Calculations on ordered GaP0.5As0.5 (P3m1, No. 156) (uniaxially strained by +1.6% along [0001], zero transverse strain) with DFT-LDA yield a directional harmonic mean hole mass ⟨1/m_h*⟩⁻¹ of 0.159 m0, a strain energy of 2.832 meV atom⁻¹ and a uniaxial stress (tension positive) of 2.820 GPa.
Calculations on a two-dimensional structure of ordered W0.5Mo0.5Te2 (+1.2% in-plane biaxial strain) with DFT (PBEsol) yield a vacuum work function of 4.54 eV.
With DFT-LDA, we obtain for CsGeI3 (cesium germanium iodide) (R3m, No. 160) a directional harmonic mean hole mass ⟨1/m_h*⟩⁻¹ of 0.063 m0.
Calculations on CdGe2I6 (P-3m1) (+3% biaxial strain in the (0001) plane, other dimensions held) with GLLB-SC (remark: doubtful) yield a CBM effective mass of 0.35 m0.
Calculations on rock-salt silver chloride (Fm-3m, No. 225) with DFT-LDA yield a direction-averaged optical dielectric constant of 5.859. Experimentally, AgCl (Fm-3m) has an electronic permittivity of 3.97.
Calculations on Ni4BiB3O10 (Cm, No. 8) with PBE+U yield a V/N of 10.6 Å³/atom.
Calculations on In2B2AlP5 (Cm) with SevenNet-l3i5 (machine-learned potential) yield a G_H of 31.63 GPa and a Hill-averaged Young's modulus of 84.55 GPa.
With SCAN, we obtain for Ca2ZrHfO6 (P4/mmm) a calculated bandgap of 3.99 eV.